{"compound": "MgCd2ZnS4", "space_group": "P3m1, no. 156", "method": "r2SCAN meta-GGA", "calculated smallest direct gap [eV]": 2.015}
{"compound": "MgGeN2 (magnesium germanium nitride)", "space_group": "R3m, no. 160", "system": "(0001) biaxial strain, ε = -2%", "method": "DFT-LDA", "volume [Å³ per atom]": 11.3}
{"compound": "GeS2 (germanium disulfide)", "space_group": "P4_2/nmc, no. 137", "system": "-4.5% (001) biaxial strain, out-of-plane dimension fixed", "method": "GW (G0W0 from PBE)", "calculated band gap [eV]": 2.48, "experiment": "unstrained GeS2 (phase not stated): band gap 3.4 eV"}
{"compound": "B3P2As", "space_group": "I-4m2, no. 119", "system": "-0.5% axial strain in the [100] direction", "method": "GFN1-xTB (tight binding)", "volume [Å³ per atom]": 12.3}
{"compound": "CdHgSSe", "space_group": "P3m1, no. 156", "method": "DFT (PBEsol)", "remark": "without LO-TO splitting", "highest zone-center phonon frequency [cm⁻¹]": 250}
{"compound": "FeCoW2O8", "space_group": "P2, no. 3", "system": "(001) biaxial strain, ε = +3%", "method": "DFT (PBE)", "longest distance from Co to its first shell of neighbours [Å]": 2.247, "strain normal to the (001) plane [%]": -2.118}
{"compound": "Ruddlesden-Popper strontium orthotitanate", "space_group": "I4/mmm, no. 139", "system": "pressurized to 2 GPa", "method": "DFT (PBEsol)", "remark": "doubtful", "mean electron effective mass [electron masses]": 0.58}
{"compound": "gamma-GaSe", "space_group": "R3m", "method": "r2SCAN meta-GGA", "calculated smallest direct gap [eV]": 1.288, "experiment": "band gap 2.1 eV (Photoluminescence)"}
{"compound": "PbCdTe2", "space_group": "C2/m, no. 12", "method": "DFT (PBE)", "lattice constant a [Å]": 14.81, "lattice constant b [Å]": 4.485, "lattice constant c [Å]": 7.736, "density [g/cm³]": 7.533, "mean distance to the nearest neighbour [Å]": 3.121, "β of the conventional cell [°]": 99.48}
{"compound": "Ca2NbSnO6", "space_group": "I4/m, no. 87", "system": "pressurized to 2.5 GPa", "method": "r2SCAN meta-GGA", "volume [Å³ per atom]": 12.5}
{"compound": "MgNd", "space_group": "P4/mmm, no. 123", "system": "(001) biaxial strain, ε = -1%", "method": "DFT (PBEsol)", "calculated band gap [eV]": 0.00}
{"compound": "ReWS2Se2", "system": "sheet, same cell size and shape as NbWS2Se2", "method": "r2SCAN meta-GGA", "density of states within about 0.2 eV of the Fermi level [states/eV per atom]": 0.301, "spin polarisation near the Fermi level [%]": 19.29, "largest spin moment on one atom [μB]": 0.281}